Calculated properties

the Pt-Al compound PtAl4 (I4/m) was studied in EAM (force field), where its single-crystal elastic constant C44 equals 55.40 GPa. Zn2STe (P3m1) was studied in PET-MAD-S 1.6+D3(BJ) (machine-learned potential), where its single-crystal elastic constant C44 equals 23.25 GPa, its ν (Hill average) equals 0.301, its longitudinal sound velocity vl (polycrystalline) equals 4.375 km s⁻¹, its polycrystalline transverse sound velocity equals 2.335 km s⁻¹ and its Debye temperature derived from elastic moduli equals 271.0 K. Within SevenNet-0 (machine-learned potential), SnSi3 (R3m) (on the lattice of GeSi3) is found to have a single-crystal elastic constant C44 of 28.69 GPa. Within MACE-MPA-0 (machine-learned potential), scandium indium oxide (ScInO3) (R3c) is found to have a single-crystal elastic constant C44 of 70.88 GPa, a ν (Hill average) of 0.308, a longitudinal sound velocity vl (polycrystalline) of 6.857 km s⁻¹, a polycrystalline transverse sound velocity of 3.614 km s⁻¹ and a Debye temperature derived from elastic moduli of 516.6 K. magnesium cadmium tin oxide (MgCdSn2O6) (R3) was studied in SevenNet-l3i5+D3(BJ) (machine-learned potential), where its single-crystal elastic constant C44 equals 47.63 GPa, its ν (Hill average) equals 0.317, its longitudinal sound velocity vl (polycrystalline) equals 5.848 km s⁻¹, its polycrystalline transverse sound velocity equals 3.030 km s⁻¹ and its Debye temperature derived from elastic moduli equals 437.3 K. Within SevenNet-l3i5 (machine-learned potential), ruthenium nickel silicide (RuNi3Si8) (P4/mmm) is found to have a single-crystal elastic constant C44 of 40.30 GPa. hafnium niobium oxide (HfNbO4) (I-4m2) was studied in SevenNet-l3i5 (machine-learned potential), where its single-crystal elastic constant C44 equals 23.19 GPa, its ν (Hill average) equals 0.422, its longitudinal sound velocity vl (polycrystalline) equals 5.668 km s⁻¹, its polycrystalline transverse sound velocity equals 2.081 km s⁻¹ and its Debye temperature derived from elastic moduli equals 292.1 K. Within SevenNet-0+D3(BJ) (machine-learned potential), Al4TeSe2S (P3m1) is found to have a single-crystal elastic constant C44 of 8.63 GPa. Within PET-MAD-S 1.6+D3(BJ) (machine-learned potential), InSbSe2Te (R3m) is found to have a single-crystal elastic constant C44 of 12.91 GPa and a ν (Hill average) of 0.305. Ru6GeSi (P4/mmm) was studied in PET-OMat-S (machine-learned potential), where its single-crystal elastic constant C44 equals 26.99 GPa. Al3NP2 (P3m1) was studied in PET-MAD-S 1.6 (machine-learned potential), where its single-crystal elastic constant C44 equals 52.45 GPa, its ν (Hill average) equals 0.263, its calculated Vickers hardness (empirical relation) equals 8.239 GPa, its longitudinal sound velocity vl (polycrystalline) equals 8.125 km s⁻¹, its polycrystalline transverse sound velocity equals 4.606 km s⁻¹ and its Debye temperature derived from elastic moduli equals 594.4 K. Experiment gives Ru (P63/mmc) a longitudinal speed of sound of 6.78 km/s (single crystal, 295 K). Experiment gives Ru (hcp, P63/mmc) a Poisson's ratio of 0.25 and a transverse speed of sound of 3740 m/s. Experiment gives Ru (hexagonal, P63/mmc) a Debye temperature of 600 K (approximate). Ru (Fm-3m) was studied in r²SCAN, where its single-crystal elastic constant C44 equals 255.6 GPa, its ν (Hill average) equals 0.257, its longitudinal sound velocity vl (polycrystalline) equals 6.915 km s⁻¹, its polycrystalline transverse sound velocity equals 3.953 km s⁻¹ and its Debye temperature derived from elastic moduli equals 547.6 K.